## YBi2SbS6 in Cm, sheet, 1 layer
HSE06@PBE results
remark: doubtful
conduction band minimum below the vacuum level: 4.59 eV

## wurtzite zinc oxide(10$\bar{1}$0) surface, 8.4-Å-thick slab
PW91 results
conduction band minimum below the vacuum level: 4.86 eV
observed: electron affinity = 4.6 eV ((10-10) face)

## In2Ga4P5As in Pm
GFN1-xTB (tight binding) results
G$_H$: 33.32 GPa
polycrystalline Young's modulus (Hill): 86.24 GPa

## Th2S3-type titanium(III) oxide(001) surface, 8.1-Å-thick slab
DFT-PBEsol results
average nearest-neighbor distance ⟨d$_{NN}$⟩: 1.955 Å
height difference between the highest and lowest nuclei in the film: 7.234 Å
shortest interatomic distance d$_{min}$: 1.830 Å

## NiPdSi$_2$(010) surface in Pmn2$_1$, No. 31, 10.7-Å-thick slab
DFT (LDA) results
remark: doubtful
near-Fermi-level density of states (DOS, window half-width ≈ 0.2 eV): 0.336 states/eV per atom

## NiTiHf$_2$Si$_4$ in Pm, No. 6
MS2 results
remark: doubtful: it includes the strain energy of another functional's geometry
ΔE$_{mix}$ vs. Pm Ti$_3$NiSi$_4$ and Pm Hf$_3$NiSi$_4$: 11.56 meV atom⁻¹

## CdPt$_2$CaSr(010) surface in Imm2, No. 44, 11.7-Å-thick slab
DFT-PBE results
remark: doubtful: it includes the strain energy of another functional's geometry
γ$_{surf}$: 0.82 J/m^2

## ordered Al0.5Ga0.5B2N3 in Pm, substitutional zinc on the boron site (site 1 of 4), 1 in 8
DFT-PBEsol results
remark: doubtful: the moment doesn't fit the electron count, so bands are partly filled on this k-mesh
total magnetization of the cell: 0.562 Bohr magnetons
highest spin magnetic moment among all atomic sites: 0.125 Bohr magnetons